Ca2Al3Ge (space group P-6m2) / DFT-r2SCAN / volume 24.2 Å³ per atom
GeBiTe3 (space group R-3), under uniaxial strain of +1.5% in the [1-100] direction / PET-OMat-S+D3(BJ) (machine-learned potential) / softest optical mode frequency at q = 0 (negative if unstable) 27.70 cm^-1
Au4Ag3 (space group I4/mmm) / DFT-r2SCAN (remark: without LO-TO splitting) / highest Γ-point phonon frequency 157 cm^-1
Mg4Au2In (space group R-3m) / DFT-PBEsol / heat of formation -0.39 eV/atom
La7Al (space group Fm-3m) / DFT-r2SCAN / average DOS within approximately ±0.2 eV of the Fermi level 1.286 states/eV per atom
InSb (space group R-3m) / optB86b-vdW / volume 28.4 Å³ per atom [experimental value: InSb (F-43m): volume 34.12 Å³/atom (diffraction)]
Zn3InAlSe3S3 (space group P1) / DFT-PBEsol / calculated bandgap 1.57 eV
Hf2InN (space group R3m) / DFT-r2SCAN / softest optical mode frequency at q = 0 (negative if unstable) 79.05 cm^-1
CaGa3 (space group Pm-3m) / DFT-HSE06 / average DOS within approximately ±0.2 eV of the Fermi level 0.347 states/eV per atom / mean Fermi velocity ⟨v_F⟩ 9.823 10⁵ m/s
BaSr2S3 (space group P-3m1) / DFT-r2SCAN (remark: without LO-TO splitting) / highest Γ-point phonon frequency 259 cm^-1
Li5InO4 (space group C2/m) / DFT-r2SCAN / electron effective mass 0.56 m0
LaCuGa2Al (space group I-4m2), lattice parameters set to LaAgGa2Al values / DFT-r2SCAN / ⟨d_NN⟩ 2.740 Å / ⟨d_NN⟩ (Cu site, 4-fold coordination) 2.597 Å
In2TeSe (space group Cm), +3% strain along the [010] axis, no transverse cell relaxation / HISS+SOC / calculated lowest direct bandgap 1.567 eV
YCoNiB2 (space group I-4m2) / DFT-HSE06 / elastic stiffness constant C33 180.4 GPa / elastic stiffness constant C44 122.8 GPa / Poisson's ratio (Voigt–Reuss–Hill average) 0.189 / v_L (polycrystal) 6.946 km/s / v_t (polycrystal) 4.300 km/s / Debye temperature Θ_D from the average sound velocity 623.8 K
ZrTaV2Ge2 (space group P4mm) / optB86b-vdW (remark: doubtful: it includes the strain energy of another functional's geometry) / heat of formation -0.55 eV/atom
Co2Sn3Pb (space group Fmm2) / DFT-PBEsol / average DOS within approximately ±0.4 eV of the Fermi level 0.634 states/eV per atom / polycrystalline shear modulus in the Voigt-Reuss-Hill approximation 53.57 GPa / polycrystalline Young's modulus (Hill) 138.0 GPa / highest phonon frequency at q = 0 for the cell used in the calculation 212.2 cm^-1 / Poisson's ratio (Voigt–Reuss–Hill average) 0.288 / v_L (polycrystal) 4.185 km/s
YAlO2S (space group P4mm), lattice parameters set to BiAlO2S values / HISS / calculated bandgap 5.15 eV
CuSnBi (space group P63mc), at 1 GPa / r2SCAN-L / volume 24.7 Å³ per atom
Ba2CaS3 (space group P-3m1) / DFT-PBEsol (remark: without LO-TO splitting) / highest Γ-point phonon frequency 270 cm^-1
RbNaCa2AsSb (space group P4mm) / DFT-r2SCAN / density 2.989 g/cm3 / ⟨d_NN⟩ 3.072 Å / lattice parameter along the a axis 5.261 Å / unit-cell parameter c 7.733 Å / ⟨d_NN⟩ (Na site, 14-fold coordination) 4.005 Å
MoNb2N3 (space group Cm) / revTPSS / average DOS within approximately ±0.2 eV of the Fermi level 0.357 states/eV per atom
ZnRh2In (space group Fm-3m), on the lattice of FeRh2In / DFT-PBEsol (remark: without LO-TO splitting) / highest Γ-point phonon frequency 213 cm^-1
YGe3 (space group Cmcm), under uniaxial strain of +2% in the [010] direction / HSE03 / calculated bandgap 0.00 eV
Cu2HgSnS4 (space group I-42m), -2.4% uniaxial strain along [100] / DFT-PBEsol / energy difference ΔE with respect to the unstrained lattice 1.509 meV atom⁻¹ / uniaxial normal stress (compression negative) -0.943 GPa